{"compound": "gallium monosulfide", "space_group": "P-6m2, No. 187", "system": "sheet, thickness 1 layer", "observed": "GaS (beta-GaS, hexagonal layered, P63/mmc): band gap 2.44 eV (few layers, 10.3 nm, spectroscopic imaging ellipsometry)", "method": "GLLB-SC", "calculated band gap [eV]": 4.0}
{"compound": "W2MoS5Se", "space_group": "Cm, No. 8", "method": "HSE06@PBE", "calculated smallest direct gap [eV]": 2.052}
{"compound": "Ag4BrCl3", "space_group": "Pm-3m", "method": "DFT (PBE)", "bulk modulus [GPa]": 41}
{"compound": "BiIn2SbTe6", "space_group": "Cm, No. 8", "method": "PET-MAD-S 1.6+D3(BJ) (machine-learned potential)", "remark": "without LO-TO splitting", "top optical phonon [cm⁻¹]": 173}
{"compound": "rhombohedral chromic chloride", "observed": "ordered moment 2.86 μB (for Cr, at 5.5 K, by neutron diffraction, on a single crystal)", "method": "DFT (LDA)", "largest spin moment on one atom [μB]": 3.123}
{"compound": "GeAsSe", "system": "neutral Se vacancy defect (Vac_Se) in a sheet, 24-atom simulation cell, with respect to the elemental phases", "method": "DFT (PBEsol)", "defect formation energy [eV]": 1.3}
{"compound": "zinc tin trioxide (1 0 0)", "space_group": "C2/m, No. 12", "system": "19.0 Å thick film", "method": "MACE-MPA-0+D3(BJ) (machine-learned potential)", "surface energy [J/m²]": 0.9}
{"compound": "Bi4SeTe5", "space_group": "Pm, No. 6", "system": "sheet, thickness 1 layer", "method": "PBE0@PBE", "remark": "doubtful", "ionization potential [eV]": 6.2}
{"compound": "GeSi2N4", "space_group": "Pm", "system": "In substituting for Ge (site 1 of 2), 1 in 4", "method": "DFT (LDA)", "remark": "doubtful: the moment doesn't fit the electron count, so bands are partly filled on this k-mesh", "net spin moment of the cell [μB]": 0.667, "largest spin moment on one atom [μB]": 0.188}
{"compound": "hexagonal InGaO3", "space_group": "P63/mmc", "system": "neutral Ga-on-In antisite, 30-atom cell", "observed": "undoped InGaO3 (β-Ga2O3 type, C2/m): band gap 3.3 eV (approximate)", "method": "mBJ", "calculated widest gap near the Fermi level [eV]": 3.624, "calculated gap between filled and empty levels [eV]": 3.624}
{"compound": "c-elemental silicon (1 1 1)", "system": "6.3 Å thick hydrogen-passivated film", "observed": "bulk Si (Fd-3m): smallest direct gap 3.4 eV (298 K, at Γ)", "method": "hybrid DFT (HSE06)", "calculated smallest direct gap [eV]": 2.792}
{"compound": "α-quartz GeO2", "space_group": "P3221", "system": "(0001) surface, 11.4 Å film", "method": "HSE06@PBE", "electron affinity [eV]": 4.5}